First-principles data

## AlIn2Sb3 (P1), antimony-site selenium (Se_Sb) (next to 3 Al, 1 In and 2 Sb), 1 in every 18 substituted
GGA-PBEsol results
cell parameter a: 4.287 Å
lattice parameter b: 4.259 Å
unit-cell parameter c: 8.561 Å
mean dopant–neighbour distance over the 6 closest atoms: 2.990 Å
volumetric strain based on volume per atom: -0.049 %

## Nb3N2(10-11) slab (R-3c), thickness t = 4.3 Å
HSE06 hybrid DFT results
theoretical E_gap: 0.00 eV

## Lu2Si2O7 (P21/m), neutral oxygen-site vacancy (V_O) (site 1 of 5), 44-atom supercell
r2SCAN meta-GGA results
theoretical widest band gap in the vicinity of the Fermi level: 4.035 eV
theoretical energy gap between occupied and unoccupied states: 4.035 eV
observed: undoped Lu2Si2O7 (C2/m): optical gap = 7.15 eV (10 K, exciton peak in synchrotron VUV luminescence excitation)

## CuAg2Mg(100) slab (I-4m2), thickness t = 9.8 Å
r2SCAN meta-GGA results
surface energy σ: 1.09 J/m^2

## Sn2SiGe2(110) slab (C2/m), thickness t = 9.7 Å
TM results
remark: doubtful: it includes the strain energy of another functional's geometry
surface energy σ: 0.69 J/m^2

## Au5Ag (P-6m2)
r2SCAN+D4 results
average DOS within approximately ±0.4 eV of the Fermi level: 0.271 states/eV per atom

## AuSrP(100) slab (Cmc21), thickness t = 12.0 Å
MS1 results
remark: doubtful: it includes the strain energy of another functional's geometry
surface energy σ: 0.37 J/m^2

## CaO2(001) slab (Immm), thickness t = 6.8 Å
r2SCAN meta-GGA results
ionization energy: 3.89 eV

## YRhBC (P4/nmm), Si substituting for C, 1 in 8
TM results
remark: doubtful: it includes the strain energy of another functional's geometry
substitution energy E_sub: 0.06 eV

## β-MoB
HSE06 hybrid DFT results
average DOS within approximately ±0.4 eV of the Fermi level: 0.340 states/eV per atom

## SnTa2Se4(100) slab (Imm2), thickness t = 3.4 Å
vdW-DF2 results
electron work function: 4.68 eV

## Pt9Fe2Sc (P4/mmm), neutral platinum-site vacancy (V_Pt) (site 3 of 4), 24-atom supercell
GGA-PBEsol results
remark: not the ground state
average DOS within approximately ±0.4 eV of the Fermi level: 0.929 states/eV per atom
spin polarization ratio near the Fermi energy: -21.46 %
net spin magnetisation per cell: 17.03 Bohr magnetons
largest on-site spin moment: 3.328 Bohr magnetons